Simulation summary

YNiAuZn in R3m, +2.25% biaxial strain in the (0001) plane by MS-PBEl -> density of states within about 0.2 eV of the Fermi level 0.576 states/eV per atom, mean Fermi velocity 5.437 10⁵ m/s, energy relative to the unstrained cell 10.31 meV/atom, mean in-plane stress, positive in tension 3.778 GPa
monoclinic zirconia in P2₁/c, no. 14, -3.6% strain along the [010] axis, no transverse cell relaxation by GW (G₀W₀@HSE06) -> theoretical band gap 6.07 eV; vs experiment: unstrained ZrO2 (P21/c): band gap = 5.5 eV
Sr₂MnZnO₂Te₂ in Cm, no. 8 by PET-OMat-S (machine-learned potential) -> elastic Debye temperature 241.1 K
NbCo₄Al in F-43m, no. 216 by vdW-DF -> density of states within about 0.2 eV of the Fermi level 1.294 states/eV per atom
δ-Pd₂Al₃ by DFT (PBEsol) (remark: without LO-TO splitting) -> highest zone-center phonon 339 cm⁻¹
MgVI4 in R-3m, +3.6% uniaxial strain along [11-20] by rVV10 -> volume 34.1 Å³ per atom
ordered Ba₀.₅Ca₀.₅RhGe in P4mm, no. 99 by PET-OMat-S (machine-learned potential) -> lowest optical phonon at the zone centre (negative if imaginary) 77.29 cm⁻¹
LiRuF₆ in P312, no. 149, (11-20) plane strained biaxially by +3%, remaining dimensions unchanged by vdW-DF-C09 -> largest spin moment on one atom 1.967 μB, energy relative to the unstrained cell 5.062 meV/atom, mean in-plane stress, positive in tension 2.081 GPa